Zn2Mo3O8 (P63mc); BEEF-vdW; calculated minimum direct band gap 1.70 eV [experiment: smallest direct gap 1.9 eV (single crystal, photoelectrochemical photocurrent spectrum)]